Simulation summary

Hf2Mn3Ga [R-3m]
functional: mBEEF
average DOS within approximately ±0.2 eV of the Fermi level: 0.816 states/eV per atom

Co1 In2 Ni1 [#123]
functional: DFT-r2SCAN
density: 9.491 g/cm³
⟨d_NN⟩: 2.701 Å
cell length a: 3.135 Å
c-axis lattice parameter: 6.183 Å
average In-site bond length (12 nearest neighbors): 2.839 Å

Co2 Pt1 Sc1 [#123], under 10 GPa
functional: DFT-PBEsol
remark: doubtful: it relaxed to a cell whose proportions differ from the given one's by over 8%
lowest q = 0 optical phonon frequency ν_opt (minus sign if imaginary): 148.5 cm^-1

Ga2 Ni3 Zn1 [#164]
functional: DFT-r2SCAN
formation enthalpy: -0.35 eV atom⁻¹

ordered Ga0.75Al0.25N [#215], +0.8% biaxial strain parallel to (001)
functional: DFT-r2SCAN
calculated E_g^dir: 2.691 eV
lab value: Ga0.75Al0.25N (alloy, P63mc): band gap 3.95 eV (film, 106 nm, 300 K, spectroscopic ellipsometry)

Se6 Sn2 Zr1 [#12]
functional: r2SCAN+D3(BJ)
remark: without LO-TO splitting
highest Γ-point phonon frequency: 253 cm^-1

Cs2KInBr4 [P2/m]
functional: DFT-r2SCAN
V/N: 42.2 Å³/atom

IrCoAl2 [Fm-3m], on the lattice of IrRhAl2
functional: r2SCAN+rVV10
calculated bandgap energy: 0.00 eV